DFT results

Within SevenNet-0 (machine-learned potential), PtK2C2 (space group P-3m1) is found to have a G_VRH of 13.82 GPa, an isotropic Young's modulus in the Voigt–Reuss–Hill (VRH) scheme of 36.09 GPa, an elastic stiffness coefficient c11 of 32.56 GPa, an elastic stiffness coefficient c12 of 14.74 GPa, an elastic stiffness coefficient c13 of 7.40 GPa and an elastic stiffness coefficient c33 of 229.5 GPa.
Within SevenNet-l3i5+D3(BJ) (machine-learned potential), InAlPSb (space group Pmm2) (-0.75% biaxial strain in the (010) plane) is found to have an E_strain of 1.070 meV per atom and a mean in-plane stress (negative in compression) of -0.845 GPa.
Within DFT (PBEsol), Si (space group R-3m) (at 10 GPa) is found to have a mean atomic volume of 14.7 Å3/atom. When Si (Fd-3m) at ambient pressure is measured, the volume is 20.02 Å³/atom (298 K, diffraction).
NiMn2TeO6 (space group P21/c) was studied in PBE+U, where its cell length a equals 5.283 Å, its lattice parameter b equals 5.449 Å, its lattice parameter c equals 9.338 Å and its ∠(a, c) of the conventional cell equals 123.8 degrees.
Within DFT (PBEsol), YGaAlN3 (space group Imm2) (+1.6% biaxial strain in the (001) plane) is found to have an E_strain of 7.224 meV per atom and a mean in-plane stress (negative in compression) of 6.656 GPa.
HgTi2C2 (space group P4mm) (+1.5% uniaxial strain along [110], other dimensions held) was studied in DFT (PBEsol), where its D(E) averaged from about 0.2 eV below to about 0.2 eV above EF equals 0.306 states/eV per atom.
Within DFT (PBE), Er2Mn13Fe4 (space group R3m) is found to have a cell length a of 8.567 Å and a lattice parameter c of 11.70 Å.
SnNbSr2O6 (space group I4/m) was studied in MACE-MPA-0 (machine-learned potential), where its lowest optical phonon frequency at Γ (imaginary shown as negative) equals -80.15 cm-1.